Q: What does DFT (LDA) give for Ni3Sn2 in C2/m?
A: The density of states within about 0.4 eV of the Fermi level is 0.573 states/eV per atom.

Q: What does DFT (r2SCAN) give for Cs6AgAuO2 in P-6m2?
A: The density is 4.801 g/cm³, the mean distance to the nearest neighbour is 3.052 Å, the lattice constant a is 7.964 Å, the lattice constant c is 7.143 Å, the mean distance from Au to its 12 nearest neighbours is 4.147 Å and the mean distance from Ag to its 12 nearest neighbours is 4.149 Å.

Q: What does MACE-MPA-0 (machine-learned potential) give for Ag3Bi3ZrS8 in R-3m?
A: The bulk modulus is 49 GPa.

Q: What does HISS give for a neutral Mg vacancy in MgAu6 in P4/mmm (28-atom cell)?
A: The density of states within about 0.4 eV of the Fermi level is 0.219 states/eV per atom.

Q: What does DFT (r2SCAN) give for InLaSe3 in P21/m?
A: The energy of formation is -1.4 eV/atom.

Q: What does SOGGA give for ScTi3Co2Ni6 in Cm?
A: The density of states within about 0.4 eV of the Fermi level is 1.157 states/eV per atom.

As measured, GdNbO4 (C2/c) has an optical gap of 4.93 eV (from a fit that allows for excitons, at an unstated temperature, by diffuse reflectance, on a powder).
Task: estimate the hybrid DFT (HSE06) result for GdNbO4 in C2/c.
Answer: calculated widest gap near the Fermi level 5.181 eV, calculated gap between filled and empty levels 5.181 eV and largest spin moment on one atom 6.946 μB

Q: What does HSE12s give for BaPdMnGa in Cm?
A: The calculated band gap is 0.0 eV.

Q: What does DFT (r2SCAN) give for the (100) Zr3As2 surface in Pnma (10.5 Å film)?
A: The mean distance to the nearest neighbour is 2.703 Å, the distance between the film's outermost nuclei is 9.385 Å and the shortest distance between two atoms is 2.655 Å.

Task: estimate the GFN1-xTB (tight binding) result for a V_Si⁰ center (site 1 of 3) in Ge3Si3C2 in Pmm2 (32-atom cell).
Answer: density of states within about 0.4 eV of the Fermi level 0.152 states/eV per atom

Q: What does rev-vdW-DF2 give for a 2D form of Hf2ZrTiSe8 in C2/m (2 layers)?
A: The electron affinity is 5.5 eV.

Measurements on bulk Sc2Se3 (Fddd) find a band gap of 2.13 eV.
Q: What does hybrid DFT (HSE06) give for the (010) surface of Sc2Se3 in Fddd (10.7 Å film)?
A: The calculated band gap is 1.8 eV.